Computed values

Within DFT-HSE06, substitutional Co on the Mg site (Co_Mg) in post-perovskite magnesium metagermanate (1 out of 6) is found to have a lattice constant a of 2.810 Å, a lattice constant b of 9.378 Å, a lattice constant c of 6.926 Å, a mean distance from the doped site to its 8 nearest neighbours of 2.258 Å and a change in volume per atom of 0.662 %.
Within DFT-r2SCAN, perovskite lanthanum titanium trioxide (Pnma) is found to have a lattice constant a of 5.593 Å, a lattice constant b of 7.902 Å and a lattice constant c of 5.558 Å. Experiment gives it a = 5.612 Å (polycrystal, powder diffraction, on the paper's own axes).
Zr6C5 (C2/m) was studied in DFT-r2SCAN, where its lattice constant a equals 5.786 Å, its lattice constant b equals 10.00 Å and its lattice constant c equals 5.785 Å.
Within DFT-r2SCAN, substitutional Lu on the Sc site (Lu_Sc) (next to 5 As and 1 Te) in As3 Sc4 Te1 (Cmmm) (1 out of 16) is found to have a lattice constant a of 7.924 Å, a lattice constant b of 11.18 Å, a lattice constant c of 3.940 Å, a mean distance from the doped site to its 6 nearest neighbours of 2.834 Å and a change in volume per atom of 0.691 %.